First-principles data

Compound & Space group & System & Functional & Result & experiment \\
\hline
CdTe & P3m1, #156 & point defect Al_Cd, on 1 of 18 sublattice sites & DFT-PBEsol & a 4.606 Å; c lattice constant 7.454 Å; avg. dopant–NN distance (4 neighbors) 2.681 Å; atomic volume change ΔΩ/Ω_0 0.022 % & - \\
In2AsP & P-4m2 & Si substituting for As, 1 in 8 & DFT-PBE & a 4.286 Å; c lattice constant 6.075 Å; avg. dopant–NN distance (4 neighbors) 2.584 Å; atomic volume change ΔΩ/Ω_0 -0.392 % & - \\
MgCdZnO3 & P3m1, #156 & - & DFT-PBE & a 3.365 Å; c lattice constant 8.423 Å; ρ_calc 5.027 g/cm^3; mean nearest-neighbor separation 2.023 Å; min. internuclear distance 1.965 Å & - \\
HfO2 & - & (001)-oriented slab, thickness t ≈ 10 Å & DFT-PBEsol & a 3.987 Å; unit-cell parameter b 3.987 Å; mean nearest-neighbor separation 2.053 Å; distance between the outermost atomic planes 8.772 Å & - \\
FeCu4Al5 & C2/m, #12 & - & DFT-PBEsol & a 11.93 Å; unit-cell parameter b 3.998 Å; c lattice constant 6.681 Å; ρ_calc 5.514 g/cm^3; mean nearest-neighbor separation 2.433 Å; conventional-cell β 122.8 ° & - \\
KLi4NbO5 & P-1, #2 & - & DFT (LDA) & a 5.683 Å; unit-cell parameter b 5.784 Å; c lattice constant 8.019 Å; ρ_calc 3.531 g/cm^3; mean nearest-neighbor separation 1.949 Å; average distance between Nb and its 5 nearest neighbours 1.949 Å & a = 8.169, b = 5.922, c = 5.897 Å (single crystal, X-ray diffraction, on the paper's own axes) \\
Hf2Se3Te & P3m1, #156 & - & PBE+D3(BJ) & a 3.743 Å; c lattice constant 12.49 Å & - \\
Sn3SiO8 & R-3, #148 & point defect N_O (next to 3 Sn), on 1 of 16 sublattice sites & DFT-PBE & a 7.013 Å; c lattice constant 8.862 Å; avg. dopant–NN distance (3 neighbors) 2.053 Å; atomic volume change ΔΩ/Ω_0 0.653 % & - \\
LuSe & - & (110)-oriented slab, thickness t ≈ 10 Å & DFT-PBEsol & a 3.924 Å; unit-cell parameter b 5.549 Å; mean nearest-neighbor separation 2.736 Å; distance between the outermost atomic planes 8.098 Å & - \\
TiMoN & I4_1md, #109 & - & DFT-PBEsol & a 4.190 Å; c lattice constant 8.083 Å & - \\
4H-Au & - & - & DFT-PBEsol & a 2.866 Å; c lattice constant 9.555 Å; ρ_calc 19.25 g/cm^3; mean nearest-neighbor separation 2.866 Å; min. internuclear distance 2.866 Å & Au (Fm-3m): density = 19281 kg/m³ (hard drawn) \\
MgZn2O3 & I-4m2, #119 & point defect Al_Mg, biaxial ε_∥ = -2.4% on (001), doping level 1/5 & DFT-PBEsol & a 3.160 Å; c lattice constant 13.98 Å; avg. dopant–NN distance (4 neighbors) 1.791 Å; atomic volume change ΔΩ/Ω_0 -0.117 % & - \\
WMoS2Se2 & Cm, #8 & - & PBE+D3(BJ) & a 12.57 Å; unit-cell parameter b 3.219 Å; c lattice constant 11.14 Å; ρ_calc 7.481 g/cm^3; mean nearest-neighbor separation 2.443 Å; conventional-cell β 98.64 ° & - \\
La3Al11 & C2/m, #12 & - & DFT-PBEsol & a 13.73 Å; unit-cell parameter b 10.06 Å; c lattice constant 4.401 Å & - \\
Al4PAs3 & Cm, #8 & - & DFT-PBE & a 13.90 Å; unit-cell parameter b 8.025 Å; c lattice constant 6.948 Å & - \\
SnPtTe4 & P2/m, #10 & - & DFT-PBEsol & a 5.395 Å; unit-cell parameter b 4.130 Å; c lattice constant 7.255 Å & - \\
Sc3InN4 & R-3m & - & DFT-PBEsol & a 3.202 Å; c lattice constant 31.04 Å; ρ_calc 5.526 g/cm^3; mean nearest-neighbor separation 2.243 Å; min. internuclear distance 2.223 Å & - \\
HfSiO4 & Cmmm, #65 & - & DFT-r2SCAN & a 6.309 Å; unit-cell parameter b 6.500 Å; c lattice constant 2.949 Å & - \\
VMoN2 & P-3m1, #164 & point defect W_Mo (site 2 of 2), on 1 of 8 sublattice sites & DFT-PBE & a 5.621 Å; c lattice constant 5.508 Å; avg. dopant–NN distance (6 neighbors) 2.103 Å; atomic volume change ΔΩ/Ω_0 0.097 % & - \\
AlSb & R-3m, #166 & - & PBE+D3(BJ) & a 3.334 Å; c lattice constant 28.01 Å; ρ_calc 5.497 g/cm^3; mean nearest-neighbor separation 2.797 Å; average interlayer spacing 9.336 Å & AlSb (F-43m): density = 4.26 g/cm³ (300 K) \\
tetragonal ZrO2 & - & point defect Nb_Zr, -0.5% equibiaxial strain parallel to (001), Nb doping level 25% & DFT-PBEsol & a 3.569 Å; c lattice constant 5.150 Å; avg. dopant–NN distance (4 neighbors) 1.992 Å; atomic volume change ΔΩ/Ω_0 -0.718 % & - \\
TlInP2S7 & C2, #5 & point defect Ge_P, on 1 of 6 sublattice sites & DFT-PBE & a 8.988 Å; unit-cell parameter b 10.10 Å; c lattice constant 6.887 Å; avg. dopant–NN distance (4 neighbors) 2.246 Å; atomic volume change ΔΩ/Ω_0 0.069 % & - \\
SnSi4C5 & P3m1 & Bi substituting for Sn, 1 in 4 & DFT-r2SCAN & a 3.176 Å; c lattice constant 13.24 Å; avg. dopant–NN distance (4 neighbors) 2.241 Å; atomic volume change ΔΩ/Ω_0 1.307 % & - \\
Ni4GeSi3 & Pm, #6 & point defect As_Ge, on 1 of 4 sublattice sites & DFT (LDA) & a 5.108 Å; unit-cell parameter b 3.361 Å; c lattice constant 5.522 Å; avg. dopant–NN distance (8 neighbors) 2.445 Å; atomic volume change ΔΩ/Ω_0 0.232 % & - \\